Computed values

With r2SCAN+rVV10, we obtain for FeMn₂Sn (F4̄3m, no. 216) a density of states within about 0.2 eV of the Fermi level of 1.045 states/eV per atom, a mean Fermi velocity of 2.676 10⁵ m/s, a spin polarisation near the Fermi level of -60.12 % and a largest spin moment on one atom of 3.624 μB.
Calculations on Ga₂GeRb₂Si (P6̄m2, no. 187) ((0001) biaxial strain, ε_∥ = +3%, ε_⊥ = 0) with PBEsol yield an energy relative to the unstrained cell of 17.93 meV/atom and a mean in-plane stress, positive in tension of 2.898 GPa.
When Rh (Fm-3m) is measured, the product of resistivity and mean free path is 4.5 10⁻¹⁶ Ω m² (film, by Fuchs' model, Fuchs-Sondheimer fit of resistivity against thickness). When Rh (Fm-3m) at ambient pressure is measured, the plasma energy is 5.19 eV (from infrared Drude fit, optical) and the plasma energy is 4.16 eV (from infrared Drude fit, optical). Calculations on hcp Rh (under 12 GPa pressure) with r2SCAN+rVV10 yield a density of states within about 0.2 eV of the Fermi level of 1.501 states/eV per atom, a Drude plasma energy (mean over directions) of 8.868 eV, a Drude plasma energy (in the basal plane) of 8.318 eV, a Drude plasma energy (along c) of 9.877 eV, a resistivity times mean free path, ρλ (mean over directions) of 3.588 10⁻¹⁶ Ω m² and a resistivity times mean free path, ρλ (in the basal plane) of 4.406 10⁻¹⁶ Ω m².
Calculations on As₄Cd₂SiSn (I4̄2m, no. 121) (+1.2% [100] uniaxial strain) with HSE12s yield an energy relative to the unstrained cell of 0.613 meV/atom and a uniaxial stress, positive in tension of 0.635 GPa.
Calculations on BaFe2C2 (I4/mmm) (+3% biaxial strain in the (001) plane, other dimensions held) with LDA yield a density of states within about 0.2 eV of the Fermi level of 0.515 states/eV per atom and a mean in-plane stress, positive in tension of 11.60 GPa.
With PBEsol, we obtain for Rh2CuAl (P4/mmm) a density of states within about 0.2 eV of the Fermi level of 0.989 states/eV per atom and a mean Fermi velocity of 2.855 10⁵ m/s.
Measurements on unstrained HgSe (F-43m) find a band gap of 0.0 eV (zero-gap material). With LDA (VWN), we obtain for cinnabar-type HgSe ((112̄0) in-plane biaxial strain of +3%) a calculated smallest direct gap of 0.923 eV.
With r2SCAN+D3(BJ), we obtain for NaO₃Zr (C2/m, no. 12) a highest zone-centre vibration of the computed cell of 954.7 cm⁻¹.
Calculations on AuMgZn₂ (I4/mmm, no. 139) with r2SCAN yield a resistivity times mean free path, ρλ (in the basal plane) of 12.25 10⁻¹⁶ Ω m² and a resistivity times mean free path, ρλ (along c) of 16.37 10⁻¹⁶ Ω m².
With PET-OMat-S (machine-learned potential), we obtain for Fe₅Hf (F4̄3m, no. 216) (under 7.5 GPa pressure) a lowest optical phonon at the zone centre (negative if imaginary) of 163.2 cm⁻¹.
Calculations on CdF₆Th (Fm3̄m, no. 225) with HSE06 yield a volume of 22.3 Å³ per atom.
Calculations on In₂MgS₄ (I4̄2m, no. 121) with PBEsol yield a formation energy of -0.81 eV per atom.